First-principles data

trigonal CdZn2Te3 (No. 156) by optB88-vdW -> computed band gap 0.93 eV
monoclinic CdHg5Se6 (No. 6) by revTPSS -> computed band gap 0.00 eV
rhombohedral ordered CdSe0.5Te0.5 (No. 166), +4.5% shear, axes [1-100] and [0001] by r²SCAN -> computed band gap 0.00 eV
NbRu2Ir (Fm-3m), on the lattice of NbRu2Al by LDA -> computed band gap 0.00 eV
monoclinic Mg4ZrSnO8 (No. 10), under biaxial strain of +3% in the (001) plane by HSE06@PBE -> computed band gap 4.90 eV
tetragonal La3Si2 (No. 127), at 4 GPa by LDA -> computed band gap 0.00 eV
trigonal TiSn3S4Se4 (No. 156) by LDA (remark: doubtful: the gap is so narrow that the bands may be crossed or inverted) -> computed band gap 0.06 eV
In2GaAlO6 (P-6m2), -0.8% uniaxial strain along [0001] by HSE06@PBE -> computed band gap 3.18 eV
orthorhombic Cr2OSCl2 (No. 25), fixed Cr2OSBr2 cell by HSEsol -> computed band gap 2.39 eV
trigonal HfMo2N3 (No. 164) by WC -> computed band gap 0.00 eV
tetragonal ScPbSe2I (No. 119) by AM05 -> computed band gap 0.92 eV
Cs2ZnBr4 (Pnma), +1.5% uniaxial strain along [010], other dimensions held by HSE06@PBE -> computed band gap 5.10 eV
Cd3STe2 (Cm), at 1 GPa by optB88-vdW -> computed band gap 0.22 eV
B1 RbCl by GW (G0W0@PBEsol) -> computed band gap 7.81 eV [measured: band gap = 8.5 eV (NaCl structure)]
monoclinic YInGa2N4 (No. 8) by HSE06@PBE -> computed band gap 1.51 eV
orthorhombic FeB2 (No. 62) by LDA -> computed band gap 0.43 eV
Cd3In2SiO8 (Cm), -1% biaxial strain in the (100) plane by r²SCAN -> computed band gap 0.94 eV
tetragonal Sr2ZrTiO6 (No. 123), at 4 GPa by GGA-PBE -> computed band gap 1.89 eV
δ-TiN, uniaxial [110] strain of -0.75% by WC -> computed band gap 0.00 eV [measured: unstrained TiN (rock-salt (B1), Fm-3m): band gap = 0 eV (a metal, no gap)]
monoclinic Mg3Al2N4 (No. 15) by r²SCAN0 -> computed band gap 5.27 eV
tetragonal ordered AlP0.5As0.5 (No. 115), +3% shear, axes [001] and [110] by revPBE+D3 -> computed band gap 1.43 eV
tetragonal MgNb2Se6 (No. 136) by LAK -> computed band gap 0.00 eV
Au2InSnSb2 (R3m), +1.5% uniaxial strain along [0001] by LDA -> computed band gap 0.00 eV
orthorhombic MgGeN2 by HSE06@PBE -> computed band gap 4.09 eV [measured: MgGeN2 (Pna21): band gap = 4.28 eV (film, optical transmittance)]
rhombohedral La4Y2O9 (No. 146), under biaxial strain of +1% in the (0001) plane by B3LYP+D3(BJ)-ATM -> computed band gap 5.83 eV
YScN2 (P3m1) by GGA-PBE (remark: doubtful: the gap is so narrow that the bands may be crossed or inverted) -> computed band gap 0.04 eV
trigonal Mg3Se2Te (No. 156), under biaxial strain of +0.75% in the (0001) plane by revPBE -> computed band gap 1.89 eV
Ga2TeSe (P-6m2), -1% uniaxial strain along [1-100] by HSE06@PBE -> computed band gap 0.77 eV [measured: GaTe0.5Se0.5 (alloy, monoclinic, C2/m): band gap = 1.8 eV (nanostructure, photoluminescence)]
monoclinic Mg5Zn2O7 (No. 12), uniaxial [010] strain of +3% by HSE06@PBE -> computed band gap 4.89 eV
LiInPBr (R3m) by HSE06@PBE -> computed band gap 1.41 eV
orthorhombic ordered Mg0.25Zn0.75O (No. 25) by HSE06@PBE -> computed band gap 3.02 eV [measured: Mg0.25Zn0.75O (alloy, P63mc): band gap = 3.83 eV (film, optical absorption)]
tetragonal GeBiAsTe4 (No. 119), fixed GeBiSbTe4 cell by GGA-PBEsol -> computed band gap 0.00 eV